{"formula": "C-type dysprosium oxide", "xc": "DFT-PBEsol", "ΔE_f [eV/atom]": -3.66, "measured": "formation enthalpy = -1863.6 kJ/mol"}
{"formula": "SrMgF4", "sg": "P21", "xc": "r2SCAN0", "calculated VBM–CBM gap [eV]": 10.45}
{"formula": "MnNi", "sg": "P4/mmm", "xc": "HSEsol", "site-resolved spin magnetic moment of Mn [μ_B]": 3.95, "site-resolved spin magnetic moment of Ni [μ_B]": 1.10, "measured": "MnNi (CuAu type, P4/mmm): ordered moment = 3.8 μB (for Mn, 0 K)"}
{"formula": "A15 Nb3Pb", "xc": "optB88-vdW", "ΔE_f [eV/atom]": 0.13, "measured": "formation enthalpy = -41.6 kJ/mol (high-temperature direct synthesis calorimetry)"}
{"formula": "tetragonal Cd12Ge17B8O58", "sg": "P-4", "case": "r2SCAN-optimized structure", "xc": "CAM-B3LYP", "calculated direct gap E_g^dir [eV]": 7.14}
{"formula": "pyrite-type nickel disulfide", "xc": "rev-vdW-DF2", "remark": "in its own antiferromagnetic order", "magnetic moment per atom [Bohr magnetons per atom]": 0.00}
{"formula": "Pb3(B3O7)(NO3)", "sg": "Pnma", "xc": "r2SCAN0", "ΔE_f [eV/atom]": -1.73}
{"formula": "orthorhombic thorium sesquisulfide", "sg": "Pnma", "xc": "revPBE", "a [Å]": 10.913, "b-axis lattice constant [Å]": 3.945, "length of lattice vector c [Å]": 11.008, "measured": "a = 10.99, b = 3.96, c = 10.85 Å (diffraction, on the paper's own axes)"}
{"formula": "YAu3", "sg": "Pmmn", "xc": "RPBE", "volume [Å^3/atom]": 20.9}
{"formula": "cubic yttrium hexaboride", "sg": "Pm-3m", "xc": "SCAN", "volume [Å^3/atom]": 9.7}
{"formula": "TlGaTe2", "sg": "I4/mcm", "xc": "PBE0", "characteristic Debye temperature Θ [K]": 146, "measured": "Debye temperature = 155 K (TlSe type)"}
{"formula": "monoclinic aluminum molybdate", "xc": "BLYP", "volume [Å^3/atom]": 16.3}
{"formula": "tetragonal EuPd2Si2", "sg": "I4/mmm", "xc": "r2SCAN+rVV10", "atomization energy per atom [eV/atom]": 5.05}
{"formula": "tetragonal La3Si2", "sg": "P4/mbm", "xc": "optB88-vdW", "ΔE_f [eV/atom]": -0.63}
{"formula": "calcite-type iron borate", "xc": "r2SCAN+D3", "remark": "D3 may have made this false; the highest polar mode's", "long-wavelength transverse optical (TO) phonon frequency [cm-1]": 1198}
{"formula": "Ca3Cr2Si3O12", "sg": "Ia-3d", "xc": "HSE06+D3", "a [Å]": 11.908, "measured": "a = 11.999 Å (garnet, 299 K, X-ray diffraction)"}
{"formula": "O3-lithium cobalt oxide", "xc": "r2SCAN+U", "remark": "the highest of several in any direction", "ν_LO(Γ) [cm-1]": 713}
{"formula": "type-II clathrate Na3Si17", "xc": "rVV10", "ΔE_f [eV/atom]": 0.03}
{"formula": "Ba4Ge3S9Cl2", "sg": "P63", "case": "on the r2SCAN+rVV10 structure", "xc": "DFT-HSE06", "calculated direct gap E_g^dir [eV]": 3.82, "measured": "band gap = 2.91 eV (hexagonal)"}
{"formula": "1T-germanium diiodide", "xc": "DFT-HSE06", "calculated direct gap E_g^dir [eV]": 2.99, "measured": "band gap = 2.59 eV (optical measurement)"}
{"formula": "cubic yttrium oxide", "xc": "DFT-PBE", "single-crystal elastic constant C33 [GPa]": 209, "single-crystal elastic constant C44 [GPa]": 69.9, "single-crystal elastic constant C66 [GPa]": 69.9, "measured": "C44 = 74.6 GPa (single crystal, 295 K, Brillouin spectroscopy)"}
{"formula": "filled skutterudite CeRu4P12", "xc": "optB86b-vdW", "calculated VBM–CBM gap [eV]": 0.18, "measured": "optical gap = 0.2 eV (filled skutterudite, optical)"}
{"formula": "triclinic KAg2SbS3", "sg": "P-1", "xc": "rev-vdW-DF2", "a [Å]": 6.734, "b-axis lattice constant [Å]": 9.435, "length of lattice vector c [Å]": 10.812, "unit-cell parameter α [degrees]": 90.27, "crystallographic angle β [degrees]": 93.31, "γ [degrees]": 90.98}
{"formula": "Cs2CdSn3Se8", "sg": "P212121", "xc": "vdW-DF2", "calculated VBM–CBM gap [eV]": 0.77, "measured": "band gap = 2.16 eV (orthorhombic)"}
{"formula": "hexagonal lutetium", "sg": "P63/mmc", "xc": "OFR2", "a [Å]": 3.467, "length of lattice vector c [Å]": 5.396, "measured": "a = 3.503 Å"}
{"formula": "orthorhombic neodymium(III) telluride", "sg": "Pnma", "xc": "HSEsol", "remark": "4f levels left out", "calculated VBM–CBM gap [eV]": 0.24, "measured": "Nd2Te3 (Th3P4 type, I-43d): band gap = 0.6 eV"}
{"formula": "Zn2MoO4(SeO3)", "sg": "P21", "xc": "optB88-vdW", "volume [Å^3/atom]": 14.1, "measured": "volume = 13.87 Å³/atom (293 K, diffraction)"}
{"formula": "PbCrO4", "sg": "P21/c", "case": "on the r2SCAN structure", "xc": "DFT-HSE06", "calculated VBM–CBM gap [eV]": 2.85, "measured": "band gap = 2.3 eV (monazite, monoclinic P21/n, optical absorption)"}
{"formula": "alpha-manganese arsenide", "sg": "P63/mmc", "xc": "rVV10", "volume [Å^3/atom]": 16.4, "measured": "MnAs (Pnma): volume = 16.73 Å³/atom (diffraction)"}
{"formula": "hcp cobalt", "sg": "P63/mmc", "xc": "DFT-PBE", "longitudinal elastic wave velocity [km/s]": 6.27, "v_T [km/s]": 3.41, "characteristic Debye temperature Θ [K]": 509, "measured": "longitudinal speed of sound = 5798 m/s (hcp, polycrystal), transverse speed of sound = 3000 m/s, or 3 km/s, Debye temperature = 440 K (calorimetric, fit at T near theta/2)"}
{"formula": "smithsonite (zinc carbonate)", "sg": "R-3c", "xc": "AM05", "orientation-averaged shear modulus G [GPa]": 52.4, "aggregate Young's modulus [GPa]": 138, "effective isotropic Poisson ratio": 0.314, "single-crystal elastic constant C11 [GPa]": 245, "single-crystal elastic constant C12 [GPa]": 112, "single-crystal elastic constant C13 [GPa]": 74.2}
{"formula": "BGO (bismuth germanate)", "xc": "BLYP", "orientation-averaged shear modulus G [GPa]": 36.5, "aggregate Young's modulus [GPa]": 84.1, "effective isotropic Poisson ratio": 0.151, "single-crystal elastic constant C11 [GPa]": 90.0, "single-crystal elastic constant C12 [GPa]": 15.2, "single-crystal elastic constant C13 [GPa]": 15.2, "measured": "C11 = 115.8 GPa (single crystal, 298 K), C12 = 27 GPa (single crystal, 298 K)"}